DFT results

Q: What does WC give for rock-salt BaTe [No. 225] ((001)-plane biaxial strain: -1.5%)?
A: The calculated band gap is 1.30 eV.

Q: What does HSE12s give for BaMgSe2 (barium magnesium selenide) [No. 160]?
A: The calculated band gap is 2.72 eV.

Q: What does MGGAC give for tetragonal Pt2Si ([110]–[001] shear strain: +3.6%)?
A: The calculated band gap is 0.00 eV.

Task: estimate the HSE03 result for intermetallic Ta3In [No. 194].
Answer: calculated band gap 0.00 eV

Task: estimate the HSE06 result for rhombohedral LiNbO3 [No. 161] ((0001)-plane biaxial strain: +0.5%).
Answer: calculated band gap 5.03 eV
Experiment gives unstrained LiNbO3 (R3c) an optical gap of 3.8 eV (single crystal, approximate, absorption edge at 330 nm).

Task: estimate the PBEsol result for WVC2 (tungsten vanadium carbide) [No. 25].
Answer: calculated band gap 0.00 eV

Task: estimate the PBEsol result for Ba2Al4Si3As [No. 115].
Answer: calculated band gap 0.00 eV

Task: estimate the HSE06 result for BeCdHg2Te4 [P-42m].
Answer: calculated band gap 1.17 eV

Q: What does HSE06 give for Ga3P2As [No. 119] ((001)-plane biaxial strain: -1%)?
A: The calculated band gap is 2.06 eV.

Q: What does MN15 give for ordered Ga0.25Al0.75N [No. 166] (-3% (0001) biaxial strain, out-of-plane dimension fixed)?
A: The calculated band gap is 7.10 eV.
Experiment gives Ga0.25Al0.75N (alloy, wurtzite, P63mc) a band gap of 5.25 eV (film, 300 K, deep-UV photoluminescence).

Task: estimate the evGW@r²SCAN result for ordered Cs0.5Na0.5ZnP [No. 164].
Answer: calculated band gap 1.64 eV

Q: What does HSE06 give for RbNaTiO3 (rubidium sodium titanium oxide) [No. 63]?
A: The calculated band gap is 5.39 eV.

Q: What does AM05 give for LaIr2Zn2B (lanthanum iridium zinc boride) [No. 123]?
A: The calculated band gap is 0.00 eV.

Q: What does HSE06 give for Cu2ZnSiSe2Te2 [No. 42]?
A: The calculated band gap is 1.03 eV.

Task: estimate the GW (G0W0 from PBEsol) result for CdSnZn2Te4 (cadmium tin zinc telluride) [No. 82].
Answer: calculated band gap 0.83 eV

Q: What does HSE06 give for SrAg2GeS4 [No. 23]?
A: The calculated band gap is 1.45 eV.
Experiment gives SrAg2GeS4 (tetragonal) a band gap of 1.73 eV.